Simulation summary

[HSEsol] Ga2BSbAs2 (No. 156), (11-20)-oriented surface, 9.7 Å thick film: calculated band gap = 1.2 eV
[PBE] Ga2NAs (No. 156), (11-20)-oriented surface, 5.4 Å thick film: calculated band gap = 0.6 eV
[LDA] CdSnSb2 (cadmium tin antimonide) (No. 160), (11-20)-oriented surface, 4.7 Å thick film: calculated band gap = 0.7 eV
[PBE] TaSi2, (001) film, about 8 Å thick, with Ge for the outermost Si: calculated band gap = 0.0 eV
[RPBE] Ru, (10-10)-oriented surface, 4.7 Å thick film: calculated band gap = 0.0 eV; vs lab value: bulk Ru (P63/mmc): band gap = 0 eV (a metal, no gap)
[PBEsol] YSc2N3 (P-3m1), (10-10) surface, 11.3 Å film: calculated band gap = 0.0 eV
[PBE] MoGeSi (No. 31), (100)-oriented surface, 8.4 Å thick film: calculated band gap = 0.0 eV
[HSE06] 3R-CuInO2, (11-20)-oriented surface, 10.1 Å thick film: calculated band gap = 1.4 eV
[PBEsol] anti-ThCr2Si2-type Gd2BiO2, (101)-oriented surface, 11.2 Å thick film: calculated band gap = 0.0 eV
[r2SCAN] Bi3SbS6, sheet: calculated band gap = 1.2 eV
[PBE+D3(BJ)] 6H-PbI2, free-standing 2D crystal, 1L: calculated band gap = 2.6 eV; vs lab value: PbI2 (R-3m): band gap = 2.98 eV (film, 1 layer, scanning tunnelling spectroscopy)
[r2SCAN] AlTaO4 (aluminum tantalum oxide) (No. 60), (010)-oriented surface, 16.9 Å thick film: calculated band gap = 3.8 eV
[PBE] Co3RuSi8 (Pm-3m): calculated band gap = 0.0 eV
[vdW-DF-cx] InScAl2O6 (indium scandium aluminum oxide) (No. 14): calculated band gap = 1.8 eV
[PBE0@PBE] rock-salt SrSe (Fm-3m): calculated band gap = 3.8 eV; vs lab value: optical gap = 3.73 eV (NaCl type, 300 K, absorption edge)
[r2SCAN] Na2S (sodium sulfide) (No. 225), (110)-oriented surface, 20.3 Å thick film: calculated band gap = 3.0 eV
[PBE0@PBE] tetragonal YOCl, (100)-oriented surface, 9.8 Å thick film: calculated band gap = 6.5 eV
[HSE06@PBE] A-type Y2O3 (P-3m1), (11-20) surface, 9.2 Å film: calculated band gap = 4.1 eV; vs lab value: bulk Y2O3 (Ia-3): band gap = 5.7 eV
[PBE] inverse spinel Cd2SnO4 (No. 74): calculated band gap = 0.2 eV
[rev-vdW-DF2] Bi2Te3 (bismuth telluride) (No. 166), free-standing 2D crystal, 1L: calculated band gap = 1.0 eV; vs lab value: Bi2Te3 (R-3m): band gap = 0.1 eV (film, 2 layers, Scanning tunnelling spectroscopy)
[PBEsol] SnGeO4 (No. 22): calculated band gap = 1.2 eV
[HSE06@PBE] In2PBr (No. 31), free-standing 2D crystal, 1L: calculated band gap = 0.6 eV
[r2SCAN+rVV10] ScGe2InTe5 (P3m1) (remark: doubtful: so small a gap may close between the k-points): calculated band gap = 0.1 eV
[LDA+U] SrPbHfTiO6 (No. 47): calculated band gap = 2.6 eV